First-principles data

Pt3S3Te2Se, sheet
functional: HSE06@PBE
calculated energy band gap: 1.7 eV

InGaSeTe (P3m1, #156), sheet, number of layers: 1
functional: PBE+D3(BJ)
mean nearest-neighbour distance: 2.643 angstrom
out-of-plane distance between the outermost atoms: 5.200 angstrom
lattice parameter a: 4.045 angstrom

Fe4Co6AlGa (I4/mmm)
functional: r2SCAN meta-GGA
total magnetic moment per atom: 1.7 Bohr magnetons per atom

ordered Hf0.5Zr0.5O2 (P-4m2, #115)
functional: HSE06@PBE
calculated widest gap in the density of states around E_F: 6.273 eV
calculated E_LUMO − E_HOMO: 6.273 eV

ordered Hf0.5Ti0.5O2 (C2/m, #12), (100)-oriented surface, 15.4 Å thick film
functional: r2SCAN+rVV10
electron affinity: 3.6 eV

zinc-blende AlP (F-43m), In substituting for Al, 1 in 16
functional: DFT (PBEsol)
ΔE_sub: 0.8 eV

In4Te3 (R-3m, #166)
functional: DFT (PBEsol)
V/N: 30 Å3/atom
observed: In4Te3 (Pnnm): volume = 31.62 Å³/atom (diffraction)

ZnSnSb2 (I-42d, #122), (110)-oriented surface, 8.9 Å thick film
functional: r2SCAN meta-GGA
VBM depth below vacuum: 4.7 eV

ZnPbCl6, sheet
functional: HSE06@PBE
electron affinity: 6.0 eV

ScZr3Si4 (Imm2, #44), (100)-oriented surface, 3.8 Å thick film
functional: DFT (PBE)
electron work function: 3.8 eV

Hf4ZrS10, As substituting for S (site 3 of 3) in a sheet, 5% As
functional: HSE06 hybrid DFT
remark: doubtful: the cells may be in different spin or electronic states, so their differences needn't come from the stated change
calculated widest gap in the density of states around E_F: 1.148 eV

TiVMo2S8 (P-1, #2)
functional: r2SCAN+rVV10
DOS within ~0.4 eV of E_F: 0.504 states/eV per atom
near-E_F spin polarization: 4.23 %
maximum site-projected spin moment: 1.047 μB

NbWTe4, sheet
functional: DFT-LDA
enthalpy of formation: -0.2 eV/atom

AlInGa4As6 (Cm, #8)
functional: DFT (PBEsol)
hole effective mass (harmonic mean over directions): 0.081 m0
Hill-averaged shear modulus G_H: 38.94 GPa
polycrystalline Young's modulus (Hill): 97.88 GPa
largest normal-mode wavenumber at the simulation cell's Brillouin-zone center: 348.2 1/cm
mixing energy relative to InGa2As3 and AlGa2As3 in the Imm2 structure: 2.541 meV per atom

Cu2InAlO4 (R-3m)
functional: DFT (PBEsol)
bulk modulus K: 152 GPa

TaMoCo4 (F-43m, #216), vanadium on the Ta site, site fraction 1/4
functional: DFT (PBEsol)
lattice parameter a: 6.556 angstrom
mean distance between the dopant and its 16 nearest neighbours: 2.710 angstrom
change in average atomic volume: -1.142 %

AgAlTe2 (R-3m, #166), neutral Li in an interstitial position (Li_i), calculated in a cell of 28 atoms
functional: DFT (PBEsol)
largest displacement magnitude among host-lattice atoms: 0.194 angstrom

C54-TiSi2, (001)-oriented surface, 10.6 Å thick film
functional: PET-OMat-S (machine-learned potential)
specific surface energy: 1.7 J/m²

phenacite-type Ge3N4, neutral vacant Ge site (VGe), supercell size: 28 atoms, chemical potential limit: N-rich
functional: DFT (PBEsol)
defect formation energy: 9.0 eV

InGaTe5 (I-4), (100) surface, 4.0 Å film
functional: RPBE
VBM depth below vacuum: 4.8 eV

GeSi3C3Sn (P3m1, #156), neutral vacant Si site (VSi) (site 3 of 3), calculated in a cell of 32 atoms
functional: DFT (PBE)
DOS within ~0.4 eV of E_F: 0.169 states/eV per atom

ordered PtGe0.5Si0.5 (Pmc2_1, #26), (010)-oriented surface, 18.3 Å thick film
functional: r2SCAN+SOC
DOS within ~0.2 eV of E_F: 0.364 states/eV per atom

In3PSb2 (P3m1, #156), (11-20)-oriented surface, 9.1 Å thick film
functional: PBE+D3
VBM depth below vacuum: 4.7 eV

Mn3Fe3Sb2P (P-6)
functional: revTPSS
remark: doubtful: it includes the strain energy of another functional's geometry
enthalpy of formation: -0.1 eV/atom